formula & space group & system & lab value & method & remark & result \\
\hline
trigonal Bi₂LaLi₃ & P-3m1, #164 & +1% (0001) biaxial strain & unstrained Bi2LaLi3 (P-3m1): volume = 24.06 Å³/atom (200 K, diffraction) & RPBE & - & volume per atom 25.9 Å³ per atom \\
Ga6P5As & P-4m2 & -1% uniaxial strain along [100] & - & DFT (PBEsol) & - & calculated lowest direct band-gap energy E_dir 1.334 eV \\
rhombohedral In₂PAs & R3m, #160 & - & - & SevenNet-0 (machine-learned potential) & - & volume per atom 27.9 Å³ per atom \\
PtZrS₄ & - & 2D slab & - & SCAN & - & calculated electronic band gap 1.08 eV \\
hexagonal TaC & P6₃mc, #186 & - & TaC (Fm-3m): volume = 11.04 Å³/atom (diffraction) & DFT (PBE) & - & volume per atom 14.1 Å³ per atom \\
tetragonal WHfTaC₃ & I4mm, #107 & - & - & DFT (PBE) & - & E_f -0.49 eV/atom \\
trigonal Cd₆Se₅Te & P3m1, #156 & - & - & Stillinger-Weber (force field) & - & volume per atom 28.7 Å³ per atom \\
alpha-TiNBr & Pmmn & -4.5% uniaxial strain along [001], other dimensions held & - & MACE-MPA-0+D3(BJ) (machine-learned potential) & without LO-TO splitting & top zone-centre optical mode 596 cm⁻¹ \\
rhombohedral Ga₄TeSe₂S & R3m, #160 & uniaxial [11-20] strain of -2.25%, laterally clamped & - & PBE+D3(BJ) & - & mean NN distance 2.453 Å; shortest S–neighbor distance in the first coordination shell 2.391 Å; maximum distance from S to its first-shell neighbors 2.412 Å \\
tetragonal NbHfN₂ & P4/mmm, #123 & - & - & PET-MAD-S 1.6 (machine-learned potential) & - & C44 33.75 GPa; Poisson's ratio (Voigt–Reuss–Hill average) 0.341; polycrystalline longitudinal elastic wave velocity vl 5.665 km/s; aggregate shear-wave velocity VS 2.785 km/s; ΘD (elastic) 415.9 K \\
trigonal Zn₃MgO₄ & P3m1, #156 & - & - & DFT (PBE) & - & E_f -1.74 eV/atom \\
TlInI2 & P4/mmm & - & - & MACE-MPA-0 (machine-learned potential) & without LO-TO splitting & top zone-centre optical mode 87 cm⁻¹ \\
orthorhombic Cu₂CoMo & Amm2, #38 & - & - & SevenNet-0 (machine-learned potential) & - & lowest optical-branch frequency at the BZ center (negative for an imaginary mode) 76.74 cm⁻¹ \\
monoclinic MoWTe₄ & Cm, #8 & - & - & PBE+D3(BJ) & - & volume per atom 24.4 Å³ per atom \\
rock-salt GaN & Fm-3m & -4.5% biaxial strain in the (001) plane, other dimensions held & - & SevenNet-0+D3(BJ) (machine-learned potential) & - & lowest optical-branch frequency at the BZ center (negative for an imaginary mode) 140.8 cm⁻¹ \\
Ti3Ni3Ge2Si & P-6 & - & - & MACE-MPA-0 (machine-learned potential) & - & E_f -0.70 eV/atom \\